DFT results

At the DFT (PBE) level, LiAgGa2S4 (space group I-42m, no. 121) shows a calculated band gap of 1.55 eV. According to DFT (PBEsol), Pb3PSb (space group P2) (P2 order) has a formation energy of 0.21 eV per atom. At the r2SCAN meta-GGA level, rutile NbO2 (space group P42/mnm, no. 136) (under 6 GPa) shows a volume of 11.5 Å³ per atom. When NbO2 (I41/a) at ambient pressure is measured, the volume is 11.69 Å³/atom (diffraction). At the r2SCAN meta-GGA level, TiNbRu4IrAl3 (space group Amm2, no. 38) shows a volume of 14.2 Å³ per atom. According to PW91, Pb2Si3C5 (space group P3m1) has a calculated smallest direct gap of 0.295 eV. At the DFT (PBE) level, Ta3Te4 (space group C2/m, no. 12) shows a formation energy of -0.20 eV per atom. According to r2SCAN meta-GGA, a freestanding sheet of GeSb2Te4 (isotropic in-plane strain of +2%) has an energy relative to the unstrained cell of 6.326 meV/atom and a mean in-plane stress, positive in tension of 2.202 N/m. At the rVV10 level, HfTiN2F2 (space group P-4m2) shows a hole mass (harmonic mean over directions) of 1.130 m_e. According to r2SCAN meta-GGA, Mg14AgSb (space group P-6m2, no. 187) (uniaxial strain ∥ [0001]: +1%) has a volume of 21.9 Å³ per atom. According to DFT (PBEsol), CuFe2Co2Ni7 (space group P-4m2, no. 115) has a formation energy of -0.02 eV per atom. According to DFT (PBE), ordered Ga0.625Al0.375As (space group P3m1, no. 156) (P3m1-ordered, unlike-pair fraction 12%) has a formation energy of -0.39 eV per atom. According to DFT (PBE), L12 ScGa3 (space group Pm-3m) (remark: doubtful) has a mean Fermi velocity of 6.375 10⁵ m/s. According to DFT (PBEsol), cubic SrZrO3 (space group Pm-3m) (at 6 GPa) has a lowest optical phonon at the zone centre (negative if imaginary) of -76.69 cm⁻¹. At the r2SCAN meta-GGA level, V4PbO8 (space group C2/m, no. 12) shows a calculated gap between filled and empty bands at the mesh's k-points, which can be wider than the band gap (0 if under 0.1 eV) of 0.00 eV. According to DFT (PBEsol), anatase TiO2 (space group I41/amd) has a mean electron effective mass of 0.57 electron masses. As measured, it has an electron mass of 1 m_e (anatase, single crystal). According to PET-OMat-S+D3(BJ) (machine-learned potential), YScGaN3 (space group P3m1) (-0.75% biaxial strain in the (0001) plane) has an energy relative to the unstrained cell of 1.637 meV/atom and a mean in-plane stress, positive in tension of -3.124 GPa. At the DFT (PBE) level, ordered Hf1.5Zr1.5N2 (space group Cm, no. 8) shows a density of states within about 0.2 eV of the Fermi level of 0.450 states/eV per atom. According to DFT-LDA, Co3NiGe4 (space group R3, no. 146) (+0.8% biaxial strain parallel to (0001)) has an energy relative to the unstrained cell of 1.541 meV/atom and a mean in-plane stress, positive in tension of 2.514 GPa. According to DFT (PBEsol), ordered Sn0.375Si0.625 (space group P3m1, no. 156) has a density of 4.159 g/cm³, a mean distance to the nearest neighbour of 2.471 Å, a lattice constant a of 4.076 Å, a lattice constant c of 13.78 Å and a mean distance from the Sn site to its 4 nearest neighbours of 2.641 Å. According to DFT-LDA, AlInGa6As8 (space group I-42m, no. 121) has a lattice constant a of 5.665 Å, a lattice constant c of 22.69 Å, a density of 5.289 g/cm³, a mean distance to the nearest neighbour of 2.445 Å, a shortest distance from Al to its first shell of neighbours of 2.435 Å and a longest distance from Al to its first shell of neighbours of 2.435 Å. At the DFT-LDA level, Ta2Nb4AsP5 (space group Cm, no. 8) (remark: doubtful: it includes the strain energy of another functional's geometry) shows a formation energy of -1.00 eV per atom. According to DFT (PBE), TaNbV2N4 (space group Pm, no. 6) (uniaxial strain ∥ [100]: +1.5%) has a volume of 10.0 Å³ per atom. According to DFT (PBEsol), Fe9CoPtPd (space group Pm, no. 6) has a density of states within about 0.4 eV of the Fermi level of 0.844 states/eV per atom, a spin polarisation near the Fermi level of -42.82 % and a largest spin moment on one atom of 2.742 μB. According to PET-OMat-S (machine-learned potential), M-type LuTaO4 (space group C2/c) (remark: without LO-TO splitting) has a highest zone-center phonon frequency of 800 cm⁻¹. According to DFT (PBE), Sr2HfTiO6 (space group Amm2) (-2.4% biaxial strain in the (010) plane, other dimensions held) has a hole mass (harmonic mean over directions) of 1.195 m_e. At the DFT (PBE) level, Tl2CrMnCl6 (space group P4/mmm, no. 123) shows a lattice constant a of 5.036 Å, a lattice constant c of 9.962 Å, a density of 4.787 g/cm³, a mean distance to the nearest neighbour of 2.692 Å, a shortest distance from Tl to its first shell of neighbours of 3.489 Å and a longest distance from Tl to its first shell of neighbours of 3.595 Å. At the DFT (PBE) level, WTiSi2 (space group Pm, no. 6) (uniaxial strain ∥ [100]: +0.8%) shows a density of states within about 0.4 eV of the Fermi level of 0.557 states/eV per atom. According to DFT-LDA, ordered Ga0.4Al0.6Sb (space group Imm2, no. 44) (-2.25% biaxial strain parallel to (100), zero out-of-plane strain) has a mean electron effective mass of 0.15 electron masses. At the SCAN level, KGaF4 (space group I-4m2, no. 119) shows a formation energy of -2.87 eV per atom. According to rev-vdW-DF2, PbZnSSe (space group P63mc, no. 186) has a density of 6.213 g/cm³, a mean distance to the nearest neighbour of 2.531 Å, a lattice constant a of 3.936 Å, a lattice constant c of 15.28 Å and a mean distance from the Zn site to its 4 nearest neighbours of 2.419 Å. According to DFT (PBEsol), Hg3S2Te (space group P3m1) has an elastic constant C44 of 11.42 GPa, a Poisson's ratio (Hill average) of 0.378, a longitudinal speed of sound in a polycrystal of 2.994 km/s, a transverse speed of sound in a polycrystal of 1.327 km/s and an elastic Debye temperature of 146.1 K. At the PET-OMat-S (machine-learned potential) level, NbTaN2 (space group P-3m1) shows a shear modulus (Hill average) of 182.3 GPa, a Young's modulus (Hill average) of 457.3 GPa, an elastic constant C11 of 494.5 GPa, an elastic constant C12 of 202.5 GPa, an elastic constant C13 of 182.4 GPa and an elastic constant C33 of 688.8 GPa.